DFT (PBE) run on Sn2SiGe in Imm2, (110) surface, 4.1 Å film, hydrogen-capped finished: electron affinity χ = 3.4 eV
HSE06@PBE run on WMo2S6 in Cm, sheet, 2 layers (remark: doubtful) finished: electron affinity χ = 3.8 eV
DFT-LDA run on InScO3(10-10) surface in P6_3/mmc, 12.0 Å slab finished: electron affinity χ = 4.5 eV
rev-vdW-DF2 run on BN (boron nitride) in Fmm2, 2D form, number of layers: 5 finished: electron affinity χ = 1.8 eV [lab value: BN (cubic, F-43m): electron affinity = -0.3 eV]
r²SCAN+rVV10 run on SnBiSbTe4 in R3m, 2D form, 1L (remark: doubtful) finished: electron affinity χ = 4.3 eV
vdW-DF-cx run on SnGeO4 in Cmmm, (100) surface, 9.8 Å film finished: electron affinity χ = 7.2 eV
revPBE run on SnHfO4(110) surface in I4_1md, 9.7 Å slab finished: electron affinity χ = 5.0 eV
PBE+D3(BJ) run on CdZnCl4 in P2/m, 2D form, 1L finished: electron affinity χ = 3.8 eV
vdW-DF-cx run on GeSiO4(010) surface in Cmmm, 6.2 Å slab finished: electron affinity χ = 5.9 eV
DFT (PBE) run on rock-salt scandium mononitride(001) surface in Fm-3m, 11.3 Å slab finished: electron affinity χ = 3.5 eV
rev-vdW-DF2 run on WMoTe4 in C2/m, 2D form, 1L finished: electron affinity χ = 3.9 eV
DFT (PBEsol) run on TiO2 (titania) in Pnma, (010) surface plane, 7.5 Å slab finished: electron affinity χ = 4.6 eV [lab value: TiO2 (phase not stated): electron affinity = 4.1 eV]
HSE06 hybrid DFT run on In5NP3As(010) surface in Imm2, 6.1 Å slab finished: electron affinity χ = 4.5 eV
DFT (PBE) run on B2NAs in C2/m, (010) surface, 5.3 Å film finished: electron affinity χ = 5.0 eV
DFT-LDA run on In3GaSe3S in Pm, 2D form, 1L (remark: doubtful) finished: electron affinity χ = 4.6 eV
DFT (PBE) run on InGa4Sb5 in R3m, (11-20) surface, 8.8 Å film finished: electron affinity χ = 3.9 eV
DFT (PBE) run on anatase HfO2 in I41/amd, (001) surface, 7.9 Å film finished: electron affinity χ = 2.2 eV [lab value: HfO2 (phase not stated): electron affinity = 2.5 eV]
r²SCAN+D3(BJ) run on WSTe in R3m, 2D form, 1L (remark: doubtful) finished: electron affinity χ = 3.1 eV
r²SCAN+rVV10 run on MgCdTe2(11-20) surface in R3m, 13.9 Å slab finished: electron affinity χ = 3.7 eV
HSE06 hybrid DFT run on ScGe2SbS5 in P3m1, 2D form, 1L (remark: doubtful) finished: electron affinity χ = 5.6 eV
rev-vdW-DF2 run on Hf2ZrSSe5 in Cm, 2D form, 1L finished: electron affinity χ = 5.2 eV
HSE06 hybrid DFT run on In3P2Sb(100) surface in I-4m2, 6.5 Å slab finished: electron affinity χ = 4.4 eV
r2SCAN meta-GGA run on monoclinic KO3Cl(010) surface, 5.6 Å slab finished: electron affinity χ = 1.0 eV
HSE06 hybrid DFT run on CdTe (cadmium telluride), (110) surface plane, 9.3 Å slab finished: electron affinity χ = 3.5 eV [lab value: CdTe (zinc blende, F-43m): electron affinity = 4.28 eV (300 K)]
r²SCAN+D3(BJ) run on Sn2SSe3 in Cm, sheet, 2 layers (remark: doubtful) finished: electron affinity χ = 5.2 eV
HSE06@PBE run on Mg2CdO3(010) surface in Immm, 6.7 Å slab finished: electron affinity χ = 2.9 eV
DFT (PBE) run on HfSn3Se8 in P2/m, 2D form, number of layers: 2 finished: electron affinity χ = 5.6 eV
PBE0@PBE run on Hg2Zn3S5, (11-20) film, about 8 Å thick (on the ordered crystal's own axes), with Se for the outermost S finished: electron affinity χ = 3.7 eV
PBEsol+D3 run on B2NP, (11-20)-cut slab, thickness t ≈ 7 Å (ordered-cell indices) finished: electron affinity χ = 4.8 eV
DFT (PBE) run on SrNi2As2(101) surface in I4/mmm, 3.9 Å slab finished: electron affinity χ = 4.5 eV
DFT-LDA run on SiO2 (silicon dioxide) in P2_1, (100) surface plane, 13.0 Å slab finished: electron affinity χ = 5.1 eV [lab value: SiO2 (amorphous): electron affinity = 0.9 eV (298 K)]
r²SCAN+rVV10 run on α-germanium monoselenide in Pnma, 2D form, number of layers: 3 finished: electron affinity χ = 3.7 eV [lab value: GeSe (Pnma): electron affinity = 4.27 eV (ionisation energy less the band gap)]